Calculated properties

| Formula | Symmetry | System | Theory | Volume [Å³/atom] | experiment |
|---|---|---|---|---|---|
| Al3GaGeSb2Te | Cm | - | r2SCAN+D3(BJ) | 28 | - |
| CsAuSe | Cmcm | - | DFT (r2SCAN) | 37 | volume 35.34 Å³/atom (diffraction) |
| ZnInAlSeTe3 | P1 | - | SevenNet-l3i5 (machine-learned potential) | 32 | - |
| Ca2CuBi | #71 | - | HISS | 27 | - |
| ordered Sn0.125Ge0.125Si0.75 | #111 | +1.2% (001) biaxial strain | DFT (r2SCAN) | 22 | - |
| AgIn2AsTe2 | #119 | - | DFT (PBEsol) | 31 | - |
| ordered In0.5Al0.5N | #156 | +1% (11-20) biaxial strain | PET-MAD-S 1.6 (machine-learned potential) | 13 | - |
| ordered Sr0.5Ca0.5As | #187 | - | hybrid DFT (HSE06) | 29 | - |